First-principles data

TiCr2 (Fd-3m), Si substituting for Ti, 1 in 8 by optB88-vdW -> density of states within about 0.4 eV of the Fermi level 0.710 states/eV per atom
Cs3CdCl5 (I4/mcm), neutral Cs vacancy (8-fold site), 36-atom cell by GGA-PBEsol -> theoretical widest gap near the Fermi level 4.043 eV, theoretical gap between filled and empty levels 0.000 eV
VZrSe<sub>4</sub> (P2/m), substitutional arsenic on the selenium site (As<sub>Se</sub>) (next to 1 V and 2 Zr), 25% As by rVV10 -> density of states within about 0.4 eV of the Fermi level 0.500 states/eV per atom, net spin moment of the cell 0.000 μB, largest spin moment on one atom 0.000 μB
ErSeI (Pmmn), free-standing 2D crystal, 2 layers by HISS (remark: not the ground state) -> magnetic moment 1.00 μB per atom
Pd2Ni2Zn3 (R-3m), (110) surface, 10.5 Å film by r²SCAN -> density of states within about 0.2 eV of the Fermi level 0.476 states/eV per atom
Zr<sub>2</sub>Hf<sub>3</sub>SSe<sub>9</sub> (Cm), free-standing 2D crystal, 2 layers by HSE12 -> theoretical band gap 1.44 eV
In<sub>7</sub>Mg<sub>2</sub> (P-31m), (0001) surface, 14.6 Å film by r2SCAN+SOC (remark: doubtful: the k-mesh, or the interpolation on it, may be too coarse) -> work function 4.18 eV
W<sub>2</sub>CuYO<sub>8</sub> (P-1) by BEEF-vdW -> median energy of the optical transitions 5.779 eV
Nb<sub>2</sub>TaGe<sub>6</sub> (C222) by PET-OMAD-S (machine-learned potential) -> bulk modulus 150 GPa
TeO<sub>2</sub> (P2<sub>1</sub>2<sub>1</sub>2<sub>1</sub>) by HSE -> theoretical widest gap near the Fermi level 4.252 eV, theoretical gap between filled and empty levels 4.252 eV; vs expt.: TeO2 (P43212): band gap 3.69 eV (powder, 295 K, diffuse reflectance)
Cs2U2O7 (C2/m), neutral O interstitial, 33-atom cell, from the pure elements by GGA-PBEsol -> formation energy 0.75 eV
AuCu3-type Tl<sub>3</sub>Y (Pm-3m), (111) surface, 5.4 Å film by r²SCAN (remark: doubtful) -> density of states within about 0.2 eV of the Fermi level 0.644 states/eV per atom
CoNbGe (P6<sub>3</sub>mc) by MACE-MPA-0 (machine-learned potential) -> formation energy -0.41 eV per atom
SrInClBr2 (P21/m), neutral In-on-Br antisite (4-fold site), 30-atom cell, from the pure elements by r²SCAN (remark: doubtful: the cell, or its vacuum, may be too small for this result) -> formation energy 3.59 eV
Ni<sub>5</sub>Ge (Cmme) by MACE-MPA-0 (machine-learned potential) -> bulk modulus 194 GPa
InAl4GaSe5S (Cm) by r2SCAN+D3(BJ) -> theoretical band gap 1.55 eV
RuSrPF (P4/nmm), (101) surface, 14.5 Å film by HSE -> theoretical band gap 0.00 eV
VS (P-6m2) by GGA-PBEsol -> density of states within about 0.2 eV of the Fermi level 0.717 states/eV per atom, mean Fermi velocity 3.632 10⁵ m/s
LaCa<sub>5</sub>N<sub>4</sub> (C2/m) by r²SCAN -> density of states within about 0.2 eV of the Fermi level 0.211 states/eV per atom
SnAlO<sub>3</sub> (P-31m), (11-20) surface, 5.0 Å film by HISS -> ionization energy 8.12 eV
Ni<sub>7</sub>Co (Fm-3m), neutral boron interstitial defect (B<sub>i</sub>), 32-atom cell, Ni-rich by GAM (remark: doubtful: it includes the strain energy of another functional's geometry) -> formation energy 1.17 eV
TaTi<sub>3</sub>C<sub>2</sub>N<sub>2</sub> (R-3m), neutral tantalum monovacancy (V<sub>Ta</sub>), 32-atom cell by mBEEF -> density of states within about 0.4 eV of the Fermi level 0.305 states/eV per atom
BaNi2Si (P63/mmc), (11-20) surface, 10.0 Å film by HSE (remark: doubtful) -> density of states within about 0.2 eV of the Fermi level 0.542 states/eV per atom
Ca2BiF (P21/c), (100) surface, 8.8 Å film by r2SCAN+D3(BJ)-ATM -> theoretical smallest direct gap 1.236 eV
Fe4Rh5Zn (P4/mmm), (110) surface, 8.4 Å film by r²SCAN -> surface energy 2.14 J/m²
HgTe (F-43m), substitutional nickel on the mercury site (Ni<sub>Hg</sub>), 1 in 16 by r2SCAN+rVV10 (remark: doubtful: the moment doesn't fit the electron count, so bands are partly filled on this k-mesh) -> net spin moment of the cell 1.852 μB, largest spin moment on one atom 1.000 μB
Ir<sub>2</sub>Ti<sub>3</sub>Ge<sub>3</sub> (P-62m), neutral titanium on the iridium site (Ti<sub>Ir</sub>), 24-atom cell by vdW-DF2 (remark: doubtful: the average over energy may be far from the value at the Fermi level itself, and can even change the other way) -> density of states within about 0.4 eV of the Fermi level 0.841 states/eV per atom
Sb<sub>3</sub>Te<sub>2</sub>Se<sub>2</sub> (C2/m), (001) surface, 14.3 Å film by GGA-PBEsol -> surface energy 0.21 J/m²
CsRbV2N4 (F-43m) by HSE -> shear modulus (Hill average) 48.35 GPa, Young's modulus (Hill average) 127.9 GPa, elastic constant C11 162.7 GPa, elastic constant C12 98.40 GPa, elastic constant C44 63.61 GPa, Poisson's ratio (Hill average) 0.322
zircon-type VScO<sub>4</sub>, substitutional gold on the scandium site (Au<sub>Sc</sub>), 1 in 6 by r²SCAN -> theoretical gap between filled and empty levels 1.281 eV
MoW<sub>2</sub> (I4/mmm), (100) surface, 11.0 Å film by EAM (force field) -> surface energy 2.84 J/m²
Co2AgAl4 (R-3m) by MACE-MPA-0 (machine-learned potential) -> volume 14.0 Å³ per atom